First-principles data

## Li4BaZn [Pmma, orthorhombic], spin-paired calculation
DFT-r2SCAN results
volume per atom: 25.9 Å³ per atom

## CeY5TaN8 [Immm, orthorhombic]
DFT-r2SCAN results
volume per atom: 15.0 Å³ per atom

## Ag2Si2O5 [Pbcm, orthorhombic]
DFT-r2SCAN results
volume per atom: 15.1 Å³ per atom

## LaInBiN [R3m]
DFT-HSE06 results
volume per atom: 26.0 Å³ per atom

## Ni2RuRe3O12 [Cmmm]
DFT-r2SCAN results
volume per atom: 10.6 Å³ per atom

## NdMgSi2 [I4_1/amd, tetragonal]
DFT-r2SCAN results
volume per atom: 20.8 Å³ per atom

## La3Cu5 [R-3m]
DFT-r2SCAN results
volume per atom: 22.1 Å³ per atom

## HfPtGe [P6_3mc, hexagonal]
DFT-r2SCAN results
volume per atom: 19.0 Å³ per atom

## Ba5Al5Sn [P-6m2, hexagonal]
DFT-r2SCAN results
volume per atom: 32.6 Å³ per atom

## KSc5Ir4Au2 [P4/mmm, tetragonal]
DFT-r2SCAN results
volume per atom: 18.5 Å³ per atom

## K5LaBi4Te10 [I4_1/a, tetragonal]
r2SCAN+rVV10 results
volume per atom: 36.5 Å³ per atom

## Pr4Sc3Ni3 [P6_3mc, hexagonal]
DFT-r2SCAN results
volume per atom: 23.9 Å³ per atom

## NaNiPtSi3 [P-3m1, trigonal]
r2SCAN+rVV10 results
volume per atom: 17.5 Å³ per atom

## Mo3Au2N2 [P6_3/mmc, hexagonal]
DFT-r2SCAN results
volume per atom: 12.9 Å³ per atom

## germanium monosulfide [P2_1/m, monoclinic]
r2SCAN+D4 results
volume per atom: 21.4 Å³ per atom
measured: GeS (Pnma): volume 20.48 Å³/atom (diffraction)

## Li2Mg3Ti5O3N5F2 [P4/mmm]
r2SCAN+rVV10 results
volume per atom: 9.2 Å³ per atom